| crystal | symmetry | system | method | remark | result | lab value |
|---|---|---|---|---|---|---|
| ScInGa2O6 | P-3m1, No. 164 | germanium-on-gallium substitution (Ge_Ga), 1 in 6 | PET-OMat-S (machine-learned potential) | - | substitution energy 1.4 eV | - |
| ordered PdGe0.5Si0.5 | Pmn21, No. 31 | (100) surface, 6.9 Å film | GGA-PBE | - | work function 4.5 eV | - |
| Cd2HgS2Se | P3m1, No. 156 | neutral vacancy on the selenium sublattice (V_Se), under +1.6% of biaxial strain in the (0001) plane (on the ordered crystal's own axes), 24-atom cell | HSE | - | calculated widest gap near the Fermi level 1.838 eV; calculated gap between filled and empty levels 1.838 eV | - |
| In2Al2PAs3 | Pmm2, No. 25 | - | PET-OMat-S (machine-learned potential) | - | shear modulus (Hill average) 32.51 GPa; Young's modulus (Hill average) 82.57 GPa; Poisson's ratio (Hill average) 0.270; Vickers hardness (empirical estimate) 4.909 GPa; longitudinal speed of sound in a polycrystal 4.855 km/s; transverse speed of sound in a polycrystal 2.725 km/s | - |
| Si3GeSn2 | P1, No. 1 | neutral tin-on-silicon antisite (Sn_Si) (site 4 of 6), 24-atom cell, from the pure elements | GGA-PBEsol | doubtful | formation energy 0.0 eV | - |
| CdHgSTe | R3m, No. 160 | bismuth-on-tellurium substitution (Bi_Te), 1 in 7 | GGA-PBEsol | - | lattice constant a 4.346 Å; lattice constant c 21.73 Å; mean distance from the doped site to its 4 nearest neighbours 2.796 Å; change in volume per atom 0.320 % | - |
| In6P3SbAs2 | P31m, No. 157 | - | r²SCAN+rVV10 | - | formation energy -0.3 eV/atom | - |
| BCT-zinc(II) oxide | - | under +3% of biaxial strain in the (001) plane | HSE06+D4 | - | calculated widest gap near the Fermi level 2.363 eV; calculated gap between filled and empty levels 2.363 eV | unstrained ZnO (hexagonal): band gap = 3.3 eV (4 K, direct) |
| TiCrP | P-62m, No. 189 | niobium-on-chromium substitution (Nb_Cr), 1 in 9 | GGA-PBEsol | - | density of states within about 0.4 eV of the Fermi level 0.648 states/eV per atom | - |
| Nb2WCrN2 | P4mm, No. 99 | (110) surface, 8.7 Å film | GGA-PBEsol | doubtful | work function 3.9 eV | - |
| InGaSeTe | R3m, No. 160 | sheet, 1 layer | PBE+D3(BJ) | - | formation energy -0.3 eV/atom | - |
| Ni | Fm-3m | (111) surface, 6.1 Å film | WC | doubtful | net magnetic moment 0.7 μB/atom | - |
| α-quartz silicon dioxide | - | (0001) surface, 9.1 Å film | GGA-PBEsol | - | mean distance to the nearest neighbour 1.593 Å; distance between the film's outermost nuclei 8.165 Å; shortest distance between two atoms 1.520 Å | - |
| ordered WS0.5Se1.5 | P3m1, No. 156 | arsenic-on-sulfur substitution (As_S), 1 in 4 | PBE+D3(BJ) | - | substitution energy 2.0 eV | - |
| Zn6S4SeTe | P3m1 | neutral Te-on-Zn antisite (site 4 of 6), 36-atom cell | HSE06@PBE | - | calculated widest gap near the Fermi level 1.181 eV; calculated gap between filled and empty levels 1.181 eV | - |
| TaNbC2 | R-3m | W substituting for Ta, 1 in 8 | GGA-PBEsol | - | substitution energy 1.6 eV | - |
| BiSb3SeTe5 | Cm, No. 8 | neutral vacancy on the antimony sublattice (V_Sb) (site 3 of 3), 30-atom cell, from the pure elements | PBEsol+D3(BJ) | doubtful: it includes the strain energy of another functional's geometry | formation energy 2.4 eV | - |
| NiAg3In2 | Pm, No. 6 | - | revTPSS | - | calculated band gap 0.0 eV | - |
| AuAg3 | P63/mmc | (0001) surface, 9.6 Å film | PW91 | doubtful | density of states within about 0.2 eV of the Fermi level 0.196 states/eV per atom | - |
| ordered Ga0.5Al1.5O3 | R3, No. 146 | neutral oxygen self-interstitial (O_i), 40-atom cell, from the pure elements | PBEsol+D3 | doubtful: it includes the strain energy of another functional's geometry | formation energy 3.2 eV | - |
| RbInTe2 | I4/mcm, No. 140 | (101) surface, 11.3 Å film | LDA | doubtful: it includes the strain energy of another functional's geometry | surface energy 0.4 J/m2 | - |
| InGaPAs | I212121 | Cd substituting for In, 25% Cd | r²SCAN | - | lattice constant a 5.761 Å; lattice constant b 5.764 Å; lattice constant c 11.57 Å; mean distance from the doped site to its 4 nearest neighbours 2.588 Å; change in volume per atom -0.333 % | - |
| ordered Ca0.5Sr0.5O2 | I422, No. 97 | (100) surface, 12.1 Å film | GGA-PBE | doubtful: it includes the strain energy of another functional's geometry | surface energy 0.9 J/m2 | - |
| WMoS2Se2 | P-6m2, No. 187 | arsenic-on-selenium substitution (As_Se), 1 in 8 | rev-vdW-DF2 | - | substitution energy 1.6 eV | - |
| LuNbO4 | P21 | (001) surface, 5.3 Å film | GGA-PBE | - | mean distance to the nearest neighbour 2.015 Å; distance between the film's outermost nuclei 4.293 Å; shortest distance between two atoms 1.940 Å | - |
| LaY | R-3m | - | LDA (VWN) | - | density of states within about 0.2 eV of the Fermi level 1.310 states/eV per atom | - |
| gallium antimonide | I-4m2, No. 119 | (100) surface, 10.9 Å film | LDA (VWN) | - | calculated band gap 0.0 eV | bulk GaSb (zinc blende, F-43m): band gap = 0.81 eV (0 K, low-temperature photoluminescence) |
| BiNbS2Se2 | Pm | - | PET-OMat-S+D3(BJ) (machine-learned potential) | - | volume 24 Å³/atom | - |
| zinc-blende cadmium(II) oxide | - | neutral vacancy on the oxygen sublattice (V_O), 32-atom cell, O-rich | GGA-PBE | doubtful | formation energy 2.3 eV | - |
| Ga2PAs | R3m | - | LDA | - | volume 21 Å³/atom | - |
| CdHgZn2S4 | P3m1 | - | r²SCAN | doubtful: it includes the strain energy of another functional's geometry | formation energy -0.7 eV/atom | - |
| cinnabar-type mercuric telluride | - | - | HSE06@PBE | - | calculated smallest direct gap 1.232 eV | HgTe (F-43m): band gap = 0.0 eV (300 K) |